{"compound": "OsTe₂", "space_group": "Pa3̄", "method": "GGA-PBEsol", "remark": "doubtful", "DOS within ~0.4 eV of E_F [states/eV per atom]": 0.102}
{"compound": "Sb₈Te₉", "space_group": "R3̄m", "system": "-2% uniaxial strain along [11-20]", "method": "revPBE+D3(BJ)", "strain energy [meV/atom]": 1.839, "uniaxial normal stress (compression negative) [GPa]": -1.049}
{"compound": "HfN₂Ta", "space_group": "P6̄m2", "method": "PET-OMat-S (machine-learned potential)", "atomic volume [Å3/atom]": 11.4}
{"compound": "AlB₅N₄P₂", "space_group": "P3m1", "method": "r²SCAN", "electron effective mass m* [m0]": 0.80}
{"compound": "InN₃Y₂", "space_group": "P3̄m1", "system": "-2% uniaxial strain along [0001]", "method": "PET-OMAD-S (machine-learned potential)", "strain energy [meV/atom]": 4.677, "uniaxial normal stress (compression negative) [GPa]": -5.400}
{"compound": "Ba₃O₉V₂W", "space_group": "P6₃/mmc", "method": "PBE+U", "highest spin moment of any atom [μ_B]": 1.840}
{"compound": "Co₂Ge₃Pt₄", "space_group": "Amm2", "method": "r²SCAN", "magnetic moment [μB/atom]": 0.28}
{"compound": "BN", "space_group": "P6̄m2", "method": "r2SCAN+rVV10", "atomic volume [Å3/atom]": 8.7, "experimental value": "BN (F-43m): volume = 5.91 Å³/atom (diffraction)"}
{"compound": "NaHgSc2Te4", "space_group": "P4/mmm", "method": "GGA-PBE", "ΔE_f [eV/atom]": -0.80}
{"compound": "IrO₄Ru", "space_group": "P2₁/c", "system": "-3% biaxial strain in the (001) plane", "method": "MACE-MPA-0 (machine-learned potential)", "strain energy [meV/atom]": 26.39, "mean biaxial stress (tension positive) [GPa]": -14.17}
{"compound": "ZrCo6Ge6", "space_group": "P6/mmm", "system": "+1.6% biaxial strain in the (11-20) plane, other dimensions held", "method": "r²SCAN", "DOS within ~0.4 eV of E_F [states/eV per atom]": 0.598}
{"compound": "ordered Al₂.₅In₀.₅N₂As", "space_group": "Cm", "system": "-2.4% uniaxial strain along [001]", "method": "PET-MAD-S 1.6 (machine-learned potential)", "strain energy [meV/atom]": 3.931, "uniaxial normal stress (compression negative) [GPa]": -3.548}
{"compound": "C49-Si₂Ti", "system": "-0.75% uniaxial strain along [010]", "method": "GGA-PBEsol", "DOS within ~0.2 eV of E_F [states/eV per atom]": 0.262, "strain energy [meV/atom]": 0.535, "uniaxial normal stress (compression negative) [GPa]": -1.453}
{"compound": "C₂HfSi", "space_group": "P3m1", "method": "PET-OMat-S (machine-learned potential)", "G_H [GPa]": 46.37, "modulus of elasticity (Hill average) [GPa]": 127.1, "elastic constant C11 [GPa]": 286.2, "elastic constant C12 [GPa]": 96.61, "elastic constant C13 [GPa]": 94.36, "elastic constant C33 [GPa]": 333.9}
{"compound": "CoFe₆Ni₅", "space_group": "P4/mmm", "method": "MACE-MPA-0 (machine-learned potential)", "lowest zone-centre optic mode frequency (negative when imaginary) [cm-1]": 97.71}
{"compound": "AsBi₃Se₆", "system": "two-dimensional structure", "method": "PBE0@PBE", "remark": "doubtful", "VBM depth below vacuum [eV]": 6.47}